Relaxed structures from a DFT study of Rh on Ta's site in Ta3N5 (Cmcm)

They can include metastable forms and reference structures, such as a clean host or a free molecule. Learned potentials proposed many of the starting structures, and made any amorphous part.

A periodic cell (N100RhTa59, charge +4), relaxed in r2SCAN with forces of up to 0.15 eV/Å left:
160
Lattice="5.8084 -5.1308 10.2984 5.8084 -5.1308 -10.2984 13.553 5.1308 0" pbc="T T T"
Ta 15.483 -1.373 -9.689
N 13.541 -1.947 -9.537
N 5.801 -4.669 -9.056
Ta 9.658 -3.098 -7.71
Ta 13.513 -3.122 -7.735
N 11.587 -2.421 -7.735
N 15.461 -2.448 -7.74
N 13.551 -4.658 -6.383
N 9.695 -4.63 -6.371
N 15.506 0.481 -6.355
N 5.946 -4.659 -6.285
N 21.324 -1.934 -5.956
Ta 19.367 -1.449 -6.043
N 13.519 -1.986 -5.936
N 9.663 -1.932 -5.918
N 17.391 -1.922 -5.944
Ta 9.692 -6.48 -5.759
N 5.755 -2.084 -5.786
Ta 11.599 -1.35 -5.782
Ta 15.436 -1.389 -5.786
Ta 7.748 -1.345 -5.776
Ta 13.54 -3.768 -4.542
Rh 5.973 -3.662 -4.49
Ta 9.7 -3.749 -4.534
Ta 17.427 -3.679 -4.529
Ta 15.232 1.342 -4.501
N 15.491 -3.165 -4.405
N 7.775 -3.083 -4.389
N 11.61 -3.15 -4.41
N 19.359 -2.821 -4.395
N 13.441 1.947 -4.4
N 17.439 0.877 -4.183
N 9.678 -5.601 -3.928
N 13.545 -5.617 -3.93
N 7.747 -0.451 -3.934
N 11.555 -0.472 -3.938
N 15.218 -0.524 -3.933
N 18.211 0.056 -3.89
N 15.565 2.448 -2.727
N 11.608 -7.843 -2.581
Ta 9.679 -7.139 -2.57
Ta 13.543 -7.138 -2.581
N 9.671 -2.681 -2.592
N 13.528 -2.728 -2.585
N 17.389 -2.709 -2.556
N 5.763 -2.602 -2.598
Ta 7.73 -1.966 -2.57
Ta 11.599 -1.998 -2.585
Ta 15.434 -2.025 -2.576
N 11.601 2.496 -2.585
Ta 13.531 3.152 -2.577
N 21.294 -2.687 -2.545
Ta 3.892 -1.827 -2.455
Ta 19.336 -2.117 -2.363
N 19.369 -0.474 -1.323
N 9.676 -5.607 -1.23
N 13.524 -5.608 -1.223
N 17.366 -5.594 -1.217
N 21.311 -5.591 -1.217
N 11.631 -0.458 -1.247
N 15.534 -0.481 -1.243
N 3.871 -0.431 -1.188
N 7.74 -0.447 -1.231
N 9.694 -8.284 -0.756
N 13.546 -8.274 -0.761
N 3.866 -3.136 -0.752
N 7.724 -3.146 -0.793
N 11.592 -3.134 -0.769
N 9.673 1.995 -0.779
N 13.581 1.986 -0.815
N 15.448 -3.15 -0.743
N 19.349 -3.2 -0.742
Ta 11.61 1.392 -0.65
Ta 11.631 -8.863 -0.604
Ta 13.509 -3.757 -0.621
Ta 17.344 -3.77 -0.59
Ta 21.354 -3.761 -0.589
Ta 5.804 -3.731 -0.642
Ta 9.665 -3.745 -0.641
Ta 7.731 1.406 -0.629
Ta 15.514 1.359 -0.631
Ta 9.685 -6.475 0.61
Ta 13.517 -6.475 0.621
Ta 17.415 -6.489 0.631
Ta 15.48 -1.375 0.616
Ta 7.733 -1.34 0.6
Ta 11.611 -1.349 0.598
Ta 13.552 3.759 0.559
N 5.805 -1.983 0.735
N 9.665 -1.95 0.733
Ta 3.867 -1.361 0.678
Ta 19.37 -1.369 0.667
N 11.622 3.169 0.747
N 11.605 -7.116 0.765
N 15.461 -7.097 0.767
N 17.43 -1.958 0.765
N 21.303 -1.969 0.764
N 13.541 -1.948 0.753
N 15.486 3.173 0.764
N 5.822 -4.646 1.178
N 9.676 -4.623 1.211
N 13.505 -4.63 1.226
N 17.394 -4.636 1.24
N 21.316 -4.649 1.244
N 3.858 0.498 1.24
N 7.707 0.498 1.211
N 11.589 0.504 1.199
N 15.497 0.494 1.197
Ta 9.682 -3.067 2.528
Ta 11.544 2 2.547
Ta 15.545 2.006 2.548
N 13.549 2.704 2.55
Ta 11.636 -8.316 2.596
N 9.697 -7.557 2.575
N 13.513 -7.538 2.602
Ta 5.841 -3.113 2.564
Ta 13.518 -3.083 2.567
Ta 17.396 -3.083 2.582
Ta 21.321 -3.136 2.586
N 3.893 -2.44 2.551
N 7.744 -2.406 2.562
N 11.6 -2.381 2.562
N 15.471 -2.408 2.573
N 19.385 -2.402 2.577
N 5.845 -4.649 3.899
N 9.683 -4.621 3.878
N 13.463 -4.628 3.916
N 17.387 -4.62 3.92
N 11.601 0.519 3.927
N 15.459 0.528 3.925
Ta 9.662 -6.419 4.39
N 5.807 -1.99 4.378
N 9.676 -2.018 4.415
N 13.528 -1.941 4.377
N 17.41 -1.92 4.38
N 21.348 -2.032 4.494
Ta 7.744 -1.371 4.528
Ta 11.609 -1.327 4.544
Ta 15.456 -1.319 4.533
Ta 19.348 -1.345 4.507
Ta 9.673 -3.75 5.793
Ta 17.317 -3.76 5.757
Ta 5.803 -3.749 5.769
Ta 13.513 -3.737 5.764
Ta 15.471 1.448 5.767
N 7.738 -3.177 5.912
N 3.85 -3.149 5.905
N 11.593 -3.135 5.918
N 15.441 -3.102 5.903
N 9.683 -5.71 6.281
N 19.342 -0.484 6.345
N 11.671 -0.42 6.374
N 15.402 -0.412 6.37
N 9.668 -2.711 7.716
N 13.53 -2.659 7.724
Ta 11.609 -1.973 7.717
Ta 15.463 -1.962 7.715
N 19.382 -0.462 9.055
N 11.603 -3.123 9.538
Ta 9.676 -3.674 9.73

A periodic cell (N100RhTa59, charge -1, atomic moments summing to 0.9 μB), relaxed in r2SCAN with forces of up to 0.12 eV/Å left:
160
Lattice="5.8084 -5.1308 10.2984 5.8084 -5.1308 -10.2984 13.553 5.1308 0" pbc="T T T"
Ta 15.489 -1.364 -9.68
N 13.554 -1.967 -9.536
N 5.806 -4.642 -9.057
Ta 9.681 -3.108 -7.725
Ta 13.554 -3.111 -7.724
N 11.62 -2.429 -7.726
N 15.492 -2.428 -7.724
N 5.807 -4.613 -6.389
N 9.678 -4.65 -6.38
N 13.552 -4.649 -6.375
N 15.494 0.481 -6.377
N 9.691 -1.974 -5.912
N 13.555 -1.974 -5.91
N 17.428 -1.966 -5.906
N 21.293 -1.964 -5.906
Ta 9.676 -6.499 -5.771
Ta 7.747 -1.387 -5.755
Ta 11.62 -1.373 -5.763
Ta 15.495 -1.368 -5.768
Ta 19.362 -1.324 -5.709
Rh 5.808 -3.712 -4.599
Ta 9.668 -3.768 -4.528
Ta 13.551 -3.763 -4.531
Ta 17.428 -3.76 -4.527
Ta 15.503 1.362 -4.527
N 3.867 -3.159 -4.39
N 7.753 -3.157 -4.394
N 11.619 -3.162 -4.387
N 15.489 -3.165 -4.387
N 19.362 -3.17 -4.392
N 13.553 1.969 -4.384
N 9.682 -5.62 -3.927
N 13.551 -5.616 -3.923
N 7.765 -0.482 -3.915
N 11.621 -0.485 -3.92
N 15.489 -0.489 -3.924
N 19.364 -0.487 -3.916
N 11.618 -7.836 -2.57
Ta 9.681 -7.151 -2.574
Ta 13.557 -7.151 -2.573
N 9.687 -2.711 -2.574
N 13.554 -2.707 -2.571
N 17.423 -2.698 -2.574
N 21.3 -2.698 -2.574
Ta 3.896 -2.038 -2.594
Ta 7.731 -2.037 -2.596
Ta 11.619 -2.025 -2.574
Ta 15.495 -2.02 -2.573
Ta 19.364 -1.972 -2.597
N 11.616 2.427 -2.57
N 15.483 2.423 -2.572
Ta 13.56 3.109 -2.57
N 5.81 -2.68 -2.548
N 9.681 -5.612 -1.228
N 13.561 -5.612 -1.227
N 17.433 -5.612 -1.226
N 21.296 -5.612 -1.225
N 3.877 -0.484 -1.223
N 7.747 -0.485 -1.223
N 11.619 -0.484 -1.223
N 15.489 -0.482 -1.224
N 19.361 -0.474 -1.208
N 9.678 -8.291 -0.758
N 13.554 -8.292 -0.759
N 3.867 -3.16 -0.753
N 7.752 -3.16 -0.753
N 11.621 -3.16 -0.756
N 15.493 -3.16 -0.757
N 19.361 -3.153 -0.759
N 9.682 1.97 -0.758
N 13.551 1.974 -0.754
Ta 11.614 -8.891 -0.611
Ta 5.809 -3.752 -0.637
Ta 9.682 -3.76 -0.619
Ta 13.557 -3.76 -0.617
Ta 17.434 -3.756 -0.622
Ta 21.287 -3.756 -0.622
Ta 7.746 1.361 -0.619
Ta 11.617 1.368 -0.614
Ta 15.488 1.371 -0.617
Ta 9.681 -6.496 0.616
Ta 13.558 -6.498 0.617
Ta 17.428 -6.497 0.616
Ta 3.874 -1.367 0.614
Ta 7.747 -1.368 0.614
Ta 11.619 -1.368 0.621
Ta 15.488 -1.365 0.621
Ta 19.36 -1.362 0.625
Ta 13.553 3.764 0.63
N 11.618 -7.091 0.747
N 15.493 -7.097 0.759
N 5.81 -1.963 0.764
N 9.684 -1.97 0.766
N 13.554 -1.972 0.766
N 17.423 -1.967 0.765
N 21.296 -1.966 0.761
N 11.615 3.164 0.763
N 15.488 3.164 0.763
N 5.806 -4.645 1.233
N 9.68 -4.647 1.228
N 13.555 -4.648 1.227
N 17.427 -4.646 1.226
N 21.293 -4.645 1.226
N 3.87 0.485 1.227
N 7.746 0.484 1.228
N 11.618 0.483 1.228
N 15.483 0.484 1.228
Ta 11.613 -8.219 2.577
N 9.677 -7.546 2.573
N 13.558 -7.544 2.574
Ta 5.803 -3.112 2.571
Ta 9.677 -3.116 2.581
Ta 13.55 -3.117 2.582
Ta 17.422 -3.113 2.576
Ta 21.292 -3.109 2.575
N 3.871 -2.43 2.575
N 7.746 -2.433 2.577
N 11.618 -2.433 2.579
N 15.489 -2.431 2.577
N 19.36 -2.433 2.579
Ta 11.622 2.026 2.58
Ta 15.477 2.026 2.58
N 13.553 2.697 2.567
N 5.808 -4.65 3.928
N 9.679 -4.652 3.931
N 13.553 -4.651 3.931
N 17.425 -4.649 3.926
N 11.618 0.485 3.925
N 15.487 0.485 3.926
N 11.617 -7.077 4.394
N 5.808 -1.972 4.391
N 9.681 -1.966 4.391
N 13.553 -1.965 4.391
N 17.423 -1.971 4.39
N 21.29 -1.974 4.388
Ta 9.68 -6.517 4.546
Ta 7.742 -1.37 4.531
Ta 11.617 -1.367 4.534
Ta 15.489 -1.366 4.534
Ta 19.361 -1.372 4.538
Ta 5.808 -3.764 5.768
Ta 9.681 -3.767 5.767
Ta 13.557 -3.768 5.767
Ta 17.431 -3.764 5.769
Ta 15.487 1.371 5.771
N 3.874 -3.165 5.911
N 7.745 -3.162 5.912
N 11.619 -3.166 5.913
N 15.492 -3.16 5.912
N 9.668 -5.613 6.383
N 11.617 -0.485 6.376
N 15.492 -0.483 6.377
N 19.361 -0.484 6.381
N 9.682 -2.699 7.726
N 13.554 -2.7 7.726
Ta 11.622 -2.02 7.726
Ta 15.494 -2.019 7.727
N 19.363 -0.481 9.082
N 11.619 -3.161 9.539
Ta 9.682 -3.769 9.678

A periodic cell (N100RhTa59, charge +1, atomic moments summing to 0.7 μB), relaxed in r2SCAN with forces of up to 0.41 eV/Å left:
160
Lattice="5.8084 -5.1308 10.2984 5.8084 -5.1308 -10.2984 13.553 5.1308 0" pbc="T T T"
Ta 15.496 -1.363 -9.694
N 13.559 -1.951 -9.549
N 5.805 -4.643 -9.064
N 15.474 -2.445 -7.75
Ta 9.673 -3.099 -7.706
Ta 13.531 -3.121 -7.747
N 11.613 -2.418 -7.743
N 13.545 -4.665 -6.384
N 9.701 -4.638 -6.37
N 15.565 0.448 -6.36
N 5.786 -4.596 -6.317
N 9.694 -1.955 -5.923
N 13.526 -2.008 -5.939
N 17.376 -1.987 -5.933
N 21.294 -1.904 -5.914
Ta 19.322 -1.369 -5.913
Ta 11.613 -1.363 -5.766
Ta 15.44 -1.404 -5.783
Ta 9.684 -6.475 -5.747
Ta 7.747 -1.373 -5.728
Rh 5.669 -3.55 -4.561
Ta 13.532 -3.774 -4.54
Ta 9.656 -3.739 -4.523
Ta 17.425 -3.711 -4.529
Ta 15.493 1.276 -4.462
N 15.487 -3.189 -4.39
N 7.776 -3.098 -4.398
N 11.617 -3.142 -4.389
N 19.35 -2.925 -4.392
N 13.582 1.904 -4.37
N 17.567 0.567 -4.076
N 9.671 -5.602 -3.919
N 13.538 -5.621 -3.922
N 15.153 -0.567 -3.935
N 11.603 -0.474 -3.922
N 7.756 -0.447 -3.903
N 18.496 -0.293 -3.885
N 15.608 2.429 -2.676
N 11.613 -7.832 -2.575
Ta 9.672 -7.131 -2.57
Ta 13.547 -7.143 -2.568
N 13.537 -2.756 -2.562
N 9.691 -2.689 -2.564
N 17.385 -2.73 -2.557
N 5.763 -2.613 -2.571
N 21.269 -2.631 -2.564
Ta 7.726 -2.023 -2.632
Ta 11.61 -2.017 -2.579
Ta 15.43 -2.033 -2.575
N 11.648 2.477 -2.581
Ta 13.598 3.106 -2.587
Ta 19.288 -1.994 -2.468
Ta 3.926 -1.852 -2.468
N 9.688 -5.595 -1.225
N 13.545 -5.613 -1.213
N 17.404 -5.597 -1.218
N 21.311 -5.587 -1.225
N 7.746 -0.465 -1.234
N 11.653 -0.468 -1.232
N 15.553 -0.486 -1.226
N 3.907 -0.439 -1.178
N 19.41 -0.448 -1.244
N 9.678 -8.284 -0.765
N 13.554 -8.283 -0.754
N 7.738 -3.139 -0.78
N 19.344 -3.132 -0.788
N 9.703 1.983 -0.779
N 13.606 1.979 -0.798
N 15.473 -3.152 -0.724
N 3.877 -3.125 -0.707
N 11.617 -3.141 -0.743
Ta 11.623 -8.87 -0.606
Ta 13.538 -3.767 -0.599
Ta 17.388 -3.759 -0.602
Ta 5.816 -3.719 -0.619
Ta 9.678 -3.737 -0.627
Ta 21.313 -3.74 -0.61
Ta 7.756 1.381 -0.642
Ta 11.644 1.384 -0.637
Ta 15.533 1.356 -0.602
Ta 9.687 -6.476 0.612
Ta 13.53 -6.489 0.642
Ta 17.435 -6.483 0.631
Ta 11.637 -1.354 0.612
Ta 15.502 -1.368 0.631
Ta 7.747 -1.347 0.588
Ta 13.561 3.79 0.583
Ta 3.876 -1.365 0.686
Ta 19.385 -1.351 0.65
N 11.635 3.17 0.748
N 11.608 -7.097 0.758
N 15.484 -7.094 0.759
N 5.817 -1.962 0.779
N 13.566 -1.955 0.776
N 17.448 -1.957 0.783
N 21.305 -1.968 0.766
N 9.686 -1.941 0.753
N 15.488 3.179 0.787
N 5.811 -4.635 1.221
N 9.678 -4.622 1.222
N 13.533 -4.64 1.246
N 17.431 -4.632 1.242
N 21.293 -4.642 1.226
N 3.867 0.499 1.244
N 7.737 0.495 1.209
N 11.633 0.503 1.212
N 15.489 0.498 1.23
Ta 9.691 -3.064 2.547
Ta 11.619 -8.265 2.625
N 13.545 -7.554 2.588
N 9.681 -7.538 2.567
Ta 5.838 -3.116 2.591
Ta 13.56 -3.097 2.597
Ta 17.442 -3.091 2.599
Ta 21.331 -3.148 2.605
N 3.882 -2.435 2.582
N 7.751 -2.416 2.579
N 11.63 -2.403 2.579
N 15.51 -2.41 2.596
N 19.41 -2.414 2.599
Ta 11.582 2.02 2.566
Ta 15.51 2.037 2.588
N 13.541 2.767 2.607
N 5.877 -4.668 3.929
N 9.681 -4.594 3.895
N 13.585 -4.627 3.941
N 17.44 -4.629 3.932
N 11.625 0.497 3.921
N 15.473 0.529 3.941
N 11.602 -6.998 4.387
Ta 9.711 -6.407 4.411
N 5.807 -1.989 4.403
N 9.69 -1.988 4.417
N 13.568 -1.934 4.397
N 17.464 -1.936 4.412
N 21.386 -2.077 4.501
Ta 7.745 -1.375 4.533
Ta 19.424 -1.39 4.547
Ta 11.634 -1.341 4.543
Ta 15.507 -1.332 4.547
Ta 5.814 -3.764 5.776
Ta 17.433 -3.759 5.774
Ta 9.69 -3.744 5.795
Ta 13.57 -3.741 5.762
Ta 15.47 1.435 5.788
N 3.856 -3.163 5.919
N 7.746 -3.174 5.921
N 11.627 -3.152 5.921
N 15.505 -3.118 5.915
N 9.667 -5.669 6.307
N 19.388 -0.497 6.376
N 11.673 -0.449 6.377
N 15.449 -0.427 6.382
N 9.685 -2.703 7.724
N 13.564 -2.658 7.728
Ta 11.634 -1.992 7.722
Ta 15.505 -1.986 7.721
N 19.398 -0.467 9.063
N 11.626 -3.138 9.536
Ta 9.691 -3.692 9.729

A periodic cell (N100RhTa59, charge +3, atomic moments summing to 0.9 μB), relaxed in r2SCAN with forces of up to 0.11 eV/Å left:
160
Lattice="5.8084 -5.1308 10.2984 5.8084 -5.1308 -10.2984 13.553 5.1308 0" pbc="T T T"
Ta 15.496 -1.369 -9.69
N 13.559 -1.949 -9.54
N 5.817 -4.654 -9.054
Ta 9.673 -3.104 -7.702
Ta 13.525 -3.121 -7.739
N 15.474 -2.451 -7.739
N 11.605 -2.42 -7.736
N 13.55 -4.658 -6.381
N 9.707 -4.637 -6.37
N 5.767 -4.632 -6.294
N 15.589 0.473 -6.337
Ta 19.357 -1.452 -6.03
N 9.673 -1.956 -5.913
N 13.528 -1.986 -5.934
N 17.398 -1.939 -5.932
N 21.318 -1.909 -5.949
Ta 9.699 -6.475 -5.753
Ta 7.736 -1.36 -5.754
Ta 11.603 -1.365 -5.771
Ta 15.448 -1.386 -5.773
Rh 5.791 -3.665 -4.588
Ta 13.534 -3.767 -4.539
Ta 9.662 -3.744 -4.518
Ta 17.427 -3.693 -4.518
Ta 15.32 1.341 -4.468
N 15.493 -3.179 -4.397
N 7.755 -3.104 -4.392
N 11.611 -3.144 -4.397
N 19.361 -2.851 -4.403
N 13.511 1.903 -4.39
N 9.672 -5.605 -3.924
N 13.542 -5.616 -3.923
N 11.571 -0.474 -3.929
N 15.215 -0.544 -3.931
N 7.745 -0.447 -3.921
N 17.6 0.618 -3.885
N 18.43 -0.192 -3.642
N 15.597 2.446 -2.718
N 11.614 -7.839 -2.576
Ta 9.678 -7.137 -2.569
Ta 13.55 -7.138 -2.574
N 9.682 -2.683 -2.577
N 13.539 -2.74 -2.572
N 17.393 -2.74 -2.553
N 21.284 -2.663 -2.55
N 5.748 -2.618 -2.611
Ta 7.715 -2.005 -2.625
Ta 11.604 -2.011 -2.585
Ta 15.437 -2.038 -2.573
N 11.633 2.491 -2.588
Ta 13.563 3.14 -2.571
Ta 3.916 -1.825 -2.464
Ta 19.327 -2.058 -2.405
N 19.4 -0.464 -1.262
N 9.681 -5.6 -1.23
N 13.539 -5.609 -1.216
N 17.39 -5.596 -1.215
N 21.321 -5.588 -1.216
N 7.737 -0.458 -1.238
N 11.653 -0.462 -1.241
N 15.555 -0.485 -1.237
N 3.896 -0.43 -1.183
N 9.691 -8.283 -0.758
N 13.553 -8.277 -0.756
N 19.351 -3.17 -0.763
N 7.727 -3.14 -0.796
N 11.605 -3.137 -0.757
N 9.696 1.988 -0.782
N 13.604 1.984 -0.808
N 3.876 -3.129 -0.737
N 15.465 -3.149 -0.729
Ta 11.633 -8.863 -0.603
Ta 13.525 -3.759 -0.61
Ta 17.372 -3.768 -0.595
Ta 5.815 -3.72 -0.619
Ta 9.669 -3.736 -0.639
Ta 21.338 -3.75 -0.592
Ta 7.748 1.39 -0.64
Ta 11.634 1.387 -0.646
Ta 15.533 1.352 -0.614
Ta 9.677 -6.466 0.607
Ta 13.538 -6.477 0.631
Ta 17.435 -6.486 0.634
Ta 11.628 -1.355 0.601
Ta 15.497 -1.379 0.623
Ta 7.743 -1.339 0.585
Ta 13.564 3.777 0.57
N 9.677 -1.945 0.736
Ta 3.878 -1.36 0.677
Ta 19.38 -1.363 0.668
N 11.608 -7.103 0.765
N 15.481 -7.095 0.763
N 5.815 -1.975 0.755
N 13.558 -1.95 0.765
N 17.444 -1.962 0.777
N 21.304 -1.97 0.763
N 11.637 3.171 0.751
N 15.494 3.177 0.777
N 5.824 -4.64 1.203
N 9.671 -4.617 1.215
N 13.525 -4.634 1.237
N 17.421 -4.636 1.245
N 21.305 -4.647 1.242
N 3.869 0.498 1.241
N 7.729 0.497 1.209
N 11.607 0.501 1.202
N 15.509 0.495 1.209
Ta 9.689 -3.059 2.537
Ta 11.626 -8.247 2.583
N 13.538 -7.558 2.586
N 9.68 -7.538 2.559
Ta 5.853 -3.111 2.578
Ta 13.543 -3.087 2.585
Ta 17.422 -3.09 2.593
Ta 21.334 -3.146 2.605
N 3.9 -2.441 2.563
N 7.753 -2.403 2.573
N 11.618 -2.388 2.57
N 15.496 -2.404 2.587
N 19.402 -2.413 2.592
Ta 11.552 1.996 2.55
Ta 15.555 2.013 2.559
N 13.554 2.709 2.564
N 5.871 -4.658 3.913
N 9.68 -4.597 3.885
N 13.542 -4.623 3.931
N 17.4 -4.629 3.928
N 11.612 0.513 3.928
N 15.482 0.532 3.935
N 11.59 -7.078 4.396
Ta 9.702 -6.401 4.386
N 5.814 -1.994 4.395
N 9.687 -2 4.42
N 13.552 -1.929 4.385
N 17.444 -1.93 4.4
N 21.374 -2.054 4.505
Ta 7.751 -1.368 4.533
Ta 19.391 -1.36 4.517
Ta 11.626 -1.33 4.545
Ta 15.486 -1.323 4.539
Ta 5.811 -3.756 5.777
Ta 17.357 -3.766 5.762
Ta 9.684 -3.74 5.795
Ta 13.54 -3.738 5.76
Ta 15.478 1.44 5.777
N 3.856 -3.158 5.915
N 7.745 -3.175 5.92
N 11.613 -3.14 5.92
N 15.472 -3.105 5.91
N 9.692 -5.69 6.284
N 19.364 -0.497 6.355
N 11.68 -0.431 6.377
N 15.422 -0.415 6.379
N 9.68 -2.704 7.721
N 13.552 -2.653 7.728
Ta 11.627 -1.981 7.722
Ta 15.486 -1.97 7.723
N 19.393 -0.463 9.058
N 11.621 -3.13 9.537
Ta 9.69 -3.675 9.732

A periodic cell (N100RhTa59, charge +6), relaxed in r2SCAN with forces of up to 0.12 eV/Å left:
160
Lattice="5.8084 -5.1308 10.2984 5.8084 -5.1308 -10.2984 13.553 5.1308 0" pbc="T T T"
Ta 15.488 -1.374 -9.685
N 13.541 -1.957 -9.537
N 5.832 -4.67 -9.024
Ta 9.664 -3.108 -7.711
Ta 13.517 -3.127 -7.728
N 11.584 -2.425 -7.726
N 15.46 -2.45 -7.737
N 13.563 -4.661 -6.382
N 9.688 -4.64 -6.365
N 15.537 0.491 -6.347
N 5.849 -4.643 -6.226
N 21.318 -1.916 -5.951
Ta 19.355 -1.508 -6.029
N 13.523 -1.978 -5.933
N 9.655 -1.947 -5.892
N 17.391 -1.917 -5.94
Ta 9.702 -6.501 -5.769
N 5.774 -2.097 -5.795
Ta 15.443 -1.375 -5.787
Ta 7.759 -1.308 -5.804
Ta 11.607 -1.339 -5.789
Rh 6.095 -3.712 -4.557
Ta 9.793 -3.787 -4.529
Ta 13.573 -3.778 -4.542
Ta 17.423 -3.699 -4.522
Ta 15.255 1.362 -4.492
N 11.639 -3.162 -4.408
N 15.496 -3.159 -4.4
N 7.787 -3.132 -4.428
N 19.361 -2.852 -4.404
N 13.461 1.927 -4.397
N 7.711 -0.455 -3.952
N 17.494 0.726 -4.027
N 9.729 -5.619 -3.923
N 13.559 -5.622 -3.928
N 11.551 -0.476 -3.947
N 15.254 -0.516 -3.932
N 18.31 -0.045 -3.774
N 5.765 -2.637 -2.669
N 15.578 2.468 -2.732
N 11.615 -7.861 -2.57
Ta 9.683 -7.152 -2.567
Ta 13.549 -7.145 -2.582
N 9.635 -2.677 -2.636
N 13.526 -2.712 -2.585
N 17.394 -2.699 -2.558
Ta 11.605 -1.989 -2.582
Ta 15.443 -2.021 -2.566
N 11.611 2.491 -2.587
Ta 13.537 3.154 -2.573
N 21.297 -2.69 -2.55
Ta 7.713 -1.912 -2.549
Ta 3.89 -1.82 -2.462
Ta 19.342 -2.118 -2.364
N 11.633 -0.456 -1.252
N 19.383 -0.483 -1.305
N 9.652 -5.607 -1.236
N 13.527 -5.605 -1.226
N 17.369 -5.597 -1.215
N 21.315 -5.595 -1.215
N 15.54 -0.475 -1.244
N 3.879 -0.433 -1.185
N 7.732 -0.446 -1.235
N 9.699 -8.287 -0.752
N 13.549 -8.271 -0.757
N 3.879 -3.135 -0.765
N 7.708 -3.132 -0.801
N 11.571 -3.135 -0.794
N 9.678 1.993 -0.778
N 13.59 1.989 -0.81
N 15.447 -3.15 -0.746
N 19.351 -3.204 -0.746
Ta 11.617 1.395 -0.653
Ta 11.635 -8.865 -0.614
Ta 17.349 -3.773 -0.589
Ta 21.354 -3.766 -0.589
Ta 5.802 -3.745 -0.627
Ta 9.645 -3.744 -0.647
Ta 13.504 -3.749 -0.631
Ta 7.732 1.425 -0.621
Ta 15.521 1.359 -0.62
Ta 9.669 -6.468 0.599
Ta 13.528 -6.464 0.609
Ta 17.416 -6.488 0.632
Ta 15.486 -1.377 0.613
Ta 7.727 -1.347 0.621
Ta 11.602 -1.349 0.593
Ta 13.561 3.754 0.571
N 5.802 -1.988 0.745
N 9.659 -1.953 0.725
N 13.537 -1.948 0.739
Ta 3.871 -1.363 0.678
Ta 19.372 -1.377 0.669
N 11.605 -7.11 0.767
N 15.461 -7.098 0.773
N 17.433 -1.962 0.763
N 21.303 -1.973 0.761
N 11.628 3.169 0.754
N 15.492 3.168 0.771
N 5.825 -4.651 1.181
N 21.317 -4.651 1.246
N 9.665 -4.619 1.2
N 13.497 -4.623 1.219
N 17.395 -4.636 1.239
N 3.862 0.497 1.244
N 7.707 0.495 1.208
N 11.58 0.5 1.195
N 15.509 0.492 1.198
Ta 11.627 -8.265 2.536
Ta 9.685 -3.069 2.525
Ta 13.523 -3.069 2.548
Ta 11.536 1.986 2.54
Ta 15.553 1.993 2.549
N 9.697 -7.541 2.571
N 13.514 -7.536 2.604
Ta 5.841 -3.12 2.568
Ta 17.401 -3.083 2.58
Ta 21.323 -3.138 2.587
N 3.897 -2.441 2.562
N 7.746 -2.4 2.558
N 11.599 -2.376 2.557
N 15.474 -2.396 2.568
N 19.39 -2.411 2.583
N 13.55 2.674 2.559
N 5.852 -4.656 3.902
N 9.688 -4.622 3.873
N 13.497 -4.615 3.904
N 17.381 -4.621 3.917
N 11.599 0.518 3.934
N 15.474 0.528 3.933
Ta 9.669 -6.418 4.389
N 5.816 -2 4.38
N 9.679 -2.025 4.413
N 13.531 -1.949 4.378
N 17.417 -1.931 4.385
N 21.362 -2.029 4.502
Ta 7.751 -1.379 4.529
Ta 19.354 -1.35 4.507
Ta 11.61 -1.333 4.538
Ta 15.463 -1.326 4.53
Ta 5.81 -3.757 5.772
Ta 17.322 -3.758 5.759
Ta 9.678 -3.749 5.79
Ta 13.516 -3.717 5.768
Ta 15.482 1.432 5.779
N 3.858 -3.151 5.904
N 7.743 -3.177 5.914
N 11.597 -3.128 5.915
N 15.445 -3.101 5.905
N 9.705 -5.709 6.277
N 19.342 -0.493 6.348
N 11.663 -0.427 6.378
N 15.41 -0.419 6.374
N 9.672 -2.72 7.718
N 13.532 -2.668 7.724
Ta 11.608 -1.977 7.72
Ta 15.47 -1.967 7.72
N 19.378 -0.465 9.072
N 11.604 -3.123 9.541
Ta 9.678 -3.673 9.728
